DFT results

| crystal | space group | system | theory | remark | result | experiment |
|---|---|---|---|---|---|---|
| zinc blende gallium antimonide | - | +2.4% shear, axes [001] and [110] | TASK | - | theoretical lowest direct band-gap energy E_dir 0.620 eV | unstrained GaSb (F-43m): band gap 0.67 eV |
| YAlO3 (yttrium orthoaluminate) | R32 | - | hybrid DFT (HSE06) | - | theoretical lowest direct band-gap energy E_dir 5.961 eV | - |
| HfSnSi2O8 | P2/m | in the unit cell of SnGeSi2O8 | BLYP | - | theoretical lowest direct band-gap energy E_dir 2.158 eV | - |
| AlBN2 | Pmc21 | +1% (001) biaxial strain | hybrid DFT (HSE06) | - | theoretical lowest direct band-gap energy E_dir 5.936 eV | - |
| CsHBrI | Pm | - | evGW@r²SCAN | - | theoretical lowest direct band-gap energy E_dir 7.240 eV | - |
| RaBaSe2 | R-3m | - | DD-r²SCANH | - | theoretical lowest direct band-gap energy E_dir 3.809 eV | - |
| Au2Cs3I | Immm | -3% [001] uniaxial strain, lateral dimensions fixed | MN12-SX | - | theoretical lowest direct band-gap energy E_dir 2.866 eV | - |
| AuRb5O2Te | P4/mmm | in the unit cell of K5AuO2Te | HSEsol | - | theoretical lowest direct band-gap energy E_dir 2.414 eV | - |
| Sn2S3Te | P-3m1 | +1% biaxial strain parallel to (0001), zero out-of-plane strain | DD-r²SCANH | - | theoretical lowest direct band-gap energy E_dir 1.444 eV | - |
| KCaBr3 | Cmcm | -1.5% biaxial strain in the (001) plane | hybrid DFT (HSE06) | - | theoretical lowest direct band-gap energy E_dir 5.702 eV; strain-induced change in total energy 1.659 meV per atom; mean in-plane normal stress in the tension-positive convention -0.550 GPa | - |
| cubic YbCsCl3 | - | under uniaxial strain of +0.8% in the [110] direction | DFT (PBEsol) | doubtful; 4f levels left out | theoretical lowest direct band-gap energy E_dir 5.542 eV | - |
| AcSr2NaTe2Se2 | P2/m | under uniaxial strain of +2% in the [010] direction | DD-r²SCANH | - | theoretical lowest direct band-gap energy E_dir 2.669 eV | - |
| Mg2Zn3S4Te | R3m | +0.75% biaxial strain in the (0001) plane | DFT (PBEsol) | - | theoretical lowest direct band-gap energy E_dir 0.159 eV | - |
| AlInP2 | P-4m2 | +1.5% (100) biaxial strain | rMGGAC | - | theoretical lowest direct band-gap energy E_dir 2.025 eV | Al0.5In0.5P (alloy, F-43m): smallest direct gap 2.69 eV (film, 5 K) |
| Au3TaSSe3 | R3m | on the lattice of Ag3TaSSe3 | DD-PBE0 | - | theoretical lowest direct band-gap energy E_dir 1.883 eV | - |
| SiSn | P-6m2 | at 1.5 GPa | SCAN0 | doubtful: the cell may not be fully relaxed | theoretical lowest direct band-gap energy E_dir 1.553 eV | - |